crystal; symmetry; case; theory; remark; result; experiment
orthorhombic MnLi2Cl4; Fmmm; (001)-plane biaxial strain: +3%; GGA-PBE; -; "longest Li–X distance (X = first-shell neighbor) 2.650 angstrom; lattice strain perpendicular to the (001) planes -2.634 %"; -
monoclinic SnSi4CGe4; Cm; (001)-plane biaxial strain: +1.6%; GGA-PBEsol; -; cell volume per atom 20 Å^3/atom; -
tetragonal Ir2LaSi2; I4/mmm; -; GGA-PBEsol; -; "a 4.102 angstrom; cell length c 10.25 angstrom; crystal density 11.16 g/cc; mean NN distance 2.564 angstrom"; a = 4.111, c = 10.3 Å (ThCr2Si2-type (low-temperature polymorph), 300 K, powder XRD)
monoclinic BiSn2Ni3Cu; Cm; -; GGA-PBEsol; -; "d_min(Bi–first shell) 2.543 angstrom; longest Bi–X distance (X = first-shell neighbor) 2.835 angstrom"; -
BaSrZr2O6; P4/mmm; -; r²SCAN; -; electron effective mass 0.51 m0; -
ilmenite-type SnCdO3; -; at a pressure of 3 GPa; GGA-PBEsol; doubtful; cell length c 14.75 angstrom; SnCdO3 (R-3) at ambient pressure: a = 5.453, c = 14.96 Å
monoclinic SnSiS4; C2; -; r²SCAN; doubtful: it includes the strain energy of another functional's geometry; heat of formation -0.5 eV atom⁻¹; -
orthorhombic W2Se3Te; Pmn2_1; -; PBE+D3(BJ); -; "crystal density 9.626 g/cc; mean NN distance 2.568 angstrom; a 3.333 angstrom; unit-cell edge length b 13.16 angstrom; cell length c 5.760 angstrom; average W-site bond length (6 nearest neighbors) 2.584 angstrom"; -
Y3InP4; Pm-3m; -; r²SCAN; -; "a 5.665 angstrom; crystal density 4.615 g/cc; mean NN distance 2.833 angstrom"; -
h-BN; P63/mmc; -2% uniaxial strain along [1-100]; GW (G₀W₀@PBE); -; theoretical minimum direct energy gap 5.196 eV; BN (hexagonal (h-BN), P63/mmc): smallest direct gap = 6.4 eV (film, 300 K, photocurrent spectroscopy)
SiGe2P4; P21/m; -; GGA-PBEsol; -; "crystal density 3.146 g/cc; mean NN distance 2.288 angstrom; a 9.758 angstrom; unit-cell edge length b 3.762 angstrom; cell length c 9.773 angstrom; cell angle beta (conventional cell) 119.0 degrees"; -
monoclinic SnSi2; C2/m; -; GGA-PBE; -; D(E) averaged from about 0.4 eV below to about 0.4 eV above E_F 0.150 states/eV per atom; -
layered hexagonal ScN; -; -; MACE-MPA-0 (machine-learned potential); -; cell volume per atom 13 Å^3/atom; ScN (Fm-3m): volume = 11.39 Å³/atom (diffraction)
L10 FePd; P4/mmm; -; BLYP; -; theoretical VBM–CBM gap 0.0 eV; -
monoclinic PtSn2S5Se; Cm; -; GGA-PBE; doubtful: the k-points may have missed a band edge, or a crossing of bands; electron effective mass 0.71 m0; -
Nb4CN3; Cmmm; -; GGA-PBE; -; cell volume per atom 11 Å^3/atom; -
BaSrIrO4; I4mm; -; SevenNet-l3i5 (machine-learned potential); -; bulk modulus 113 GPa; -
MoW2S5Se; -; free-standing 2D crystal, uniaxial strain of +1% parallel to the shortest primitive vector, no Poisson relaxation; GGA-PBEsol; doubtful; ionization energy 5.8 eV; -
Pb2HfRuO6; I4/m; -; HSE03; -; theoretical VBM–CBM gap 0.0 eV; -
orthorhombic CrWO6; Amm2; -; TPSS; doubtful: it includes the strain energy of another functional's geometry; heat of formation -1.7 eV atom⁻¹; -
MnBi2Se4; C2/m; -; HSE06; -; theoretical VBM–CBM gap 1.2 eV; -
Sr2ZrRuO6; P4/mmm; -; r2SCAN+rVV10; doubtful; magnetic moment 0.2 Bohr magnetons per atom; -
tetragonal AgO; P4_2/mmc; (001)-plane biaxial strain: -0.8%; GGA-PBEsol; -; cell volume per atom 14 Å^3/atom; unstrained AgO (C2/c): volume = 13.31 Å³/atom (diffraction)
cubic Fe; Fm-3m; -; EAM (force field); -; "G_H 28.67 GPa; Young's modulus (Voigt–Reuss–Hill average) 78.59 GPa; single-crystal elastic constant C11 105.5 GPa; single-crystal elastic constant C12 98.76 GPa; single-crystal elastic constant C44 80.00 GPa; Poisson's ratio from the Hill-averaged bulk and shear moduli 0.370"; "Fe (Im-3m): Poisson's ratio = 0.293 (293 K, soft); Fe (bcc, Im-3m): shear modulus = 81 GPa, Young's modulus = 211 GPa"